Within BLYP, CaPbZr2O6 in Amm2, #38 is found to have a calculated energy gap of 3.33 eV.

TiO2 in P3_221, #154 (ε_biax = +1.6% in the (0001) plane, all other strains zero) was studied in DFT (PBEsol) (remark: without LO-TO splitting), where its highest optical phonon frequency at Γ equals 945 cm-1. In experiments on unstrained TiO2 (P42/mnm), the highest zone-centre phonon is 828 cm⁻¹ (300 K, polarised Raman).